DFT results

| compound | space group | system | functional | remark | result | lab value |
|---|---|---|---|---|---|---|
| In4NSbAs2 | Pmm2 | - | HSE06 | - | calculated band gap 0.00 eV | - |
| RhPt2Sn | P4/mmm | - | PBEsol | - | bulk modulus 233 GPa | - |
| Sr2CoAuP2 | P-6m2 | - | HSE06 | doubtful: the run may have ended in a false, metastable or unconverged electronic or spin state | density of states within about 0.2 eV of the Fermi level 0.243 states/eV per atom; spin polarisation near the Fermi level -85.35 % | - |
| NiZrO3 | R-3 | +1.5% biaxial (10-10) strain at constant perpendicular cell length | HSE06 | - | lowest optical phonon at the zone centre (negative if imaginary) 158.3 cm⁻¹ | - |
| CsVS2 | C2/c | - | PET-OMat-S (machine-learned potential) | - | bulk modulus 15 GPa | - |
| Zr4AuCu | I422 | - | PBEsol | - | volume 19.5 Å³ per atom | - |
| In4As3Bi | Amm2 | - | PBEsol | without LO-TO splitting | highest zone-center phonon 208 cm⁻¹ | - |
| CaCe2ZrO6 | R-3 | - | PBEsol | - | density 5.771 g/cm³; mean distance to the nearest neighbour 2.164 Å; lattice constant a 5.933 Å; lattice constant c 14.37 Å; mean distance from the Ce site to its 3 nearest neighbours 2.292 Å | - |
| Mg3ZnAl3Ge2 | P-62m | - | r²SCAN | - | formation energy -0.12 eV per atom | - |
| Ta4Au | Fmmm | (010) in-plane biaxial strain of -3% | EAM (force field) | doubtful: it relaxed to a cell whose proportions differ from the given one's by over 8% | lowest optical phonon at the zone centre (negative if imaginary) 21.28 cm⁻¹ | - |
| Sr2ScSbO6 | I4/m | (110) in-plane biaxial strain of +0.8% | r2SCAN+rVV10 | - | volume 13.1 Å³ per atom | - |
| HfZr2S2Se2Te2 | Cm | (001) in-plane biaxial strain of +1.2% | rVV10 | - | density of states within about 0.2 eV of the Fermi level 0.150 states/eV per atom; energy relative to the unstrained cell 1.394 meV/atom; mean in-plane stress, positive in tension 0.716 GPa | - |
| Zr3NiO | Cmcm | (010) in-plane biaxial strain of -0.75% | r²SCAN | without LO-TO splitting | highest zone-center phonon 421 cm⁻¹ | - |
| caesium dichloroiodide | R-3m | - | PBEsol | - | volume 34.4 Å³ per atom | volume = 35.27 Å³/atom (diffraction) |
| Sr4CdS5 | I4/mmm | - | r2SCAN+D4 | - | mean electronic relative permittivity 4.967; long-wavelength refractive index (mean over directions) 2.229; birefringence (extraordinary less ordinary index) -0.029 | - |
| Ca2NI | P6_3/mmc | (10-10) in-plane biaxial strain of +1% | r²SCAN | - | lattice constant c 14.66 Å; density 3.976 g/cm³; mean distance to the nearest neighbour 2.691 Å; shortest distance from Ca to its first shell of neighbours 2.486 Å; longest distance from Ca to its first shell of neighbours 2.518 Å; strain normal to the (10-10) plane -0.496 % | - |